vdW-DF2 gives pyrochlore Yb2Ti2O7 a μ_spin(Yb) of 0.78 Bohr magnetons. When Yb2Ti2O7 (Fd-3m) is measured, the ordered moment is 0.87 μB (for Yb, neutron powder diffraction).
HSE06+D3 gives rock-salt YbP a μ_spin(Yb) of 0.99 Bohr magnetons. Experiment gives YbP (Fm-3m) an ordered moment of 0.79 μB (for Yb).
rVV10 predicts that YbAgGe [#189] has a μ_spin(Yb) of 0.00 Bohr magnetons. In the lab, it shows an ordered moment of 1.62 μB (for Yb, neutron diffraction).
optB88-vdW predicts that NaYbS2 [#166] has a μ_spin(Yb) of 0.49 Bohr magnetons.
DFT-PBE gives B1 YbAs a μ_spin(Yb) of 0.00 Bohr magnetons. When it is measured, the ordered moment is 0.82 μB (for Yb).
revPBE+D3 predicts that KYbSiS4 [#4] has a μ_spin(Yb) of 0.56 Bohr magnetons.
BLYP gives YbVO4 [#141] a μ_spin(Yb) of 0.80 Bohr magnetons.